Calculations on HfNb2TaC4 (hafnium niobium tantalum carbide) [Pmmm] with LDA (VWN) yield a computed electronic band gap of 0.0 eV.
Calculations on MoVRuC [P-3m1] with optB88-vdW yield a computed electronic band gap of 0.0 eV.
Calculations on GaInTe2S [Cm] with r2SCAN+D3(BJ) yield a computed electronic band gap of 0.6 eV.
Calculations on CsHSe [I4mm] with r2SCAN+rVV10 yield a computed electronic band gap of 2.8 eV.
Calculations on Hf3Se4Te2 [C2/m] ((100) in-plane biaxial strain of -4.5%) with DFT-LDA yield a computed electronic band gap of 0.0 eV.
Calculations on SnSe2 [Fdd2] with hybrid DFT (HSE06) yield a computed electronic band gap of 2.0 eV. Experiment gives SnSe2 (P-3m1) a band gap of 1.23 eV (piezoreflectance and absorption).
Calculations on HfGeS4 [I41/a] with DFT (PBEsol) yield a computed electronic band gap of 0.0 eV.
With HSE12, we obtain for CdI2-type GeTe2 a computed electronic band gap of 0.0 eV. In experiments on GeTe2 (phase not stated), the optical gap is 0.7 eV (film, crystallised by annealing at 200 C, 100 nm thick, Tauc plot).
Calculations on CaAuAgGeTe4 [I-4] with r2SCAN0 yield a computed electronic band gap of 1.8 eV.
With revTPSS, we obtain for YScAl2N4 [P4/mmm] a computed electronic band gap of 0.7 eV.
Calculations on BeMg4Se5 (beryllium magnesium selenide) [I-4] with DD-r2SCANH yield a computed electronic band gap of 4.6 eV.
Calculations on Hf5Mo [Cmmm] (on the lattice of Ta5Mo) with hybrid DFT (HSE06) yield a computed electronic band gap of 0.0 eV.